Crystal	Space group	Case	Functional	Remark	Result	experimental value
hexagonal Be5Hf	P6/mmm, hexagonal	-	PW91	-	average volume per atom 10.2 Å3/atom	-
orthorhombic Si2GeO6	C222, orthorhombic	-3% (100) biaxial strain	DFT-PBE	-	strain energy per atom 13.17 meV per atom; average of the two in-plane principal stresses (tension taken as positive) -4.725 GPa	-
Zr3Nb2N5	R-3m	-	SevenNet-0 (machine-learned potential)	-	softest optical mode frequency at q = 0 (negative if unstable) 89.38 1/cm	-
MgCo2O4	Pmmn	-	MACE-MPA-0 (machine-learned potential)	-	average volume per atom 10.0 Å3/atom	-
TaNbP2	Pmm2	-	PET-OMat-S (machine-learned potential)	-	E_form -0.96 eV atom⁻¹	-
tetragonal KLaSn2O6	P4/mmm, tetragonal	-1.6% (100) biaxial strain	MACE-MPA-0 (machine-learned potential)	-	average volume per atom 13.5 Å3/atom	-
CsCl-type CsI	-	-	DFT-PBEsol	-	average volume per atom 45.7 Å3/atom	volume 47.62 Å³/atom (diffraction)
orthorhombic SnSe2	Ibam, orthorhombic	+0.5% [100] uniaxial strain	HSE06@PBE	doubtful: the k-points may have missed a band edge, or a crossing of bands	theoretical direct band gap 2.367 eV	unstrained SnSe2 (P-3m1): smallest direct gap 1.62 eV (optical measurement)
PbAl2HfO6	I-42m	-	revTPSS	-	theoretical bandgap energy 2.36 eV	-
hexagonal MoReS4	P-6m2, hexagonal	-	DFT-r2SCAN	doubtful: a missing or small moment may come from starting with too little spin, or none	DOS near EF (about ±0.2 eV) 0.557 states/eV per atom	-
monoclinic As2Se3	C2/m, monoclinic	-2% (100) biaxial strain	PET-OMat-S+D3(BJ) (machine-learned potential)	-	strain energy per atom 5.371 meV per atom; average of the two in-plane principal stresses (tension taken as positive) -1.878 GPa	-
tetragonal LaBeSbO	P4/nmm, tetragonal	-	DFT-PBE	without LO-TO splitting	highest optical phonon frequency at Γ 462 1/cm	-
ordered Mo0.75W0.25Te2	-	freestanding sheet	DFT-r2SCAN	doubtful: it includes the strain energy of another functional's geometry	E_form -0.25 eV atom⁻¹	-
hexagonal CsCaBr3	P63/mmc, hexagonal	-	LAK	-	average volume per atom 37.2 Å3/atom	-
In5P3As2	I-4m2	+0.5% uniaxial strain along [100]	DFT-PBE	-	average volume per atom 27.7 Å3/atom	-
Sn2GeSiO8	Imm2	-	DFT-PBE	-	E_form -1.79 eV atom⁻¹	-